With PET-OMATPES (a learned potential that was trained on r2SCAN), at its own relaxed structure and not DFT's, we obtain for cervantite (diantimony tetroxide) a volume of 13 Å3/atom. In experiments on it, the volume is 12.83 Å³/atom (diffraction). Calculations on cubic chromium nitride with DFT (PBEsol) yield a bulk elastic modulus of 278 GPa. Measurements on CrN (Fm-3m) find a bulk modulus of 257 GPa (powder, 300 K, synchrotron X-ray diffraction in a large-volume press).